Simulation summary

* Janus SnSSe [P3m1]: optB88-vdW (remark: without LO-TO splitting) maximum zone-center phonon frequency (no LO-TO splitting) 287 cm-1
* sodium hydride [No. 225], under uniaxial strain of +1.2% in the [001] direction: PBE+D3(BJ) (remark: without LO-TO splitting) maximum zone-center phonon frequency (no LO-TO splitting) 574 cm-1 [experiment: unstrained NaH (Fm-3m): highest zone-centre phonon 500.3 cm⁻¹ (powder, zone-centre TO phonon)]